crystal  space group  case  experimental value  theory  result
CsPd₃Bi₄Sb (cesium palladium bismuth antimonide)  No. 183  NSP calculation  -  r2SCAN  calculated bandgap energy 0.0 eV
La2CuAu2  P4/mbm  -  -  PBE  atomic volume 26 Å³ per atom
LaOF (lanthanum oxyfluoride)  No. 129  -  LaOF (R-3m): formation enthalpy -1211 kJ/mol, or -4.184 eV/atom (powder, 298 K, oxide melt drop solution calorimetry)  r2SCAN  ΔEf -4.1 eV per atom
Li-Y-Pb compound LiYPb₂  No. 129  -  -  r2SCAN  ρ 8.39 g/cm^3; energy relative to competing phases 85 meV per atom; cohesive energy per atom 3.27 eV per atom; total DOS at the Fermi energy 0.58 per eV per atom
MnGeO3  C2/c  -  -  r2SCAN+U+rVV10  ΔEf -2.0 eV per atom
SrPbFe2O5  P4/nmm  -  -  r2SCAN  ρ 6.79 g/cm^3; cohesive energy per atom 5.00 eV per atom
FeVO₃ (iron vanadium oxide)  No. 148  -  FeVO3 (phase not stated): saturation moment per atom 0.03 μB (4.2 K, at 11 kG, weak net moment, vibrating coil magnetometer)  r2SCANh  largest atom-resolved magnetic moment 3.86 Bohr magnetons; saturation magnetic polarisation Js 0.70 T; energy change from FM to the most stable non-FM ordering -188 meV per magnetic atom
BaSO₄ (barium sulfate)  No. 141  -  BaSO4 (Pnma): cohesive energy 2929 kJ/mol (298.15 K, enthalpy of atomisation at 298 K); BaSO4 (barite, Pnma): density 4490 kg/m³  r2SCAN  ρ 4.48 g/cm^3; energy relative to competing phases 38 meV per atom; cohesive energy per atom 5.14 eV per atom